crystal, symmetry, case, functional, remark, ionization potential (IP) [eV], lab value
yttrium silver sulfide YAgS2, "C2, No. 5", "(100) surface, 13.3 Å thick", HSE06, -, 6.67, -
Sr2ZrSnO6, P21/c, "(010) surface, 8.7 Å film", HISS, -, 7.50, -
C1 La1 O1, "C2/m, No. 12", "(010) surface, 7.9 Å thick", HSE06+D3(BJ), -, 5.39, -
barium hafnium arsenide BaHfAs2, "R-3m, No. 166", "(11-20) surface, 4.0 Å thick", PBEsol, -, 3.92, -
Ga6Te2Se3S, Cm, "sheet, 1 layer", HSE06+D3(BJ), doubtful, 5.96, -
ScInZnSe3, P21/m, "(010) surface, 5.8 Å film", TASK, -, 4.81, -
Pb1 S1 Sn1 Te1, "Cm, No. 8", "(010) surface, 8.6 Å thick", PBEsol, -, 4.60, -
calcium sulfide Ca6S5, "C2/m, No. 12", "(010) surface, 17.9 Å thick", SOGGA, -, 2.87, -
ilmenite-type CaSnO3, -, "(11-20) surface, 5.5 Å thick", r2SCAN, -, 6.27, "CaSnO3 (Pnma): ionisation energy 8.207 eV (film, 17 nm, in situ UPS)"
PaCl4, I41/amd, "(001) surface, 9.4 Å film", r2SCAN, -, 4.97, -
As1 Ga1 In1 N1, "Cm, No. 8", "(010) surface, 5.5 Å thick", r2SCAN, -, 4.97, -
calcium tin telluride CaSn2Te3, "P-3m1, No. 164", "(10-10) surface, 3.9 Å thick", HSE06, -, 4.96, -
Ge1 Hg1 S1, "P3m1, No. 156", "(11-20) surface, 8.9 Å thick", LDA, -, 5.26, -
Mg6 S5 Se1, "C2/m, No. 12", "(010) surface, 5.5 Å thick", HSE12s, -, 5.21, -
ordered AlP0.4As0.4Sb0.2, "Cm, No. 8", "(010) surface, 6.0 Å thick", WC, -, 5.25, -
Ba2NiF6, -, "(0001) film, about 9 Å thick (on the ordered crystal's own axes)", rVV10, -, 4.36, -
Bi1 Br1 Se1, "P3m1, No. 156", "2D sheet, 2 layers thick", HLE17, doubtful, 7.20, -
strontium nickel hydride SrNiH6, "R-3m, No. 166", "(11-20) surface, 7.0 Å thick", r2SCAN, -, 5.70, -
copper tin chloride Cu2SnCl6, "R3, No. 146", "2D sheet, 1-layer", HSE06+D3, -, 7.03, -
Hf2 N2 Se1, "P6_3/mmc, No. 194", "(11-20) surface, 3.6 Å thick", PBEsol, -, 5.57, -
In1 Sb1 Se3, -, 2D sheet, PBEsol, doubtful, 5.31, -
indium gallium phosphide InGa2P3, "C2, No. 5", "(100) surface, 17.7 Å thick", r2SCAN, -, 5.40, -
Br1 H1 O1 Rb2, "P2_1/m, No. 11", "(010) surface, 11.0 Å thick", HLE17, -, 5.66, -
Pb7 S2 Se2 Te3, "P-1, No. 2", "(100) surface, 8.9 Å thick", r2SCAN, -, 4.76, -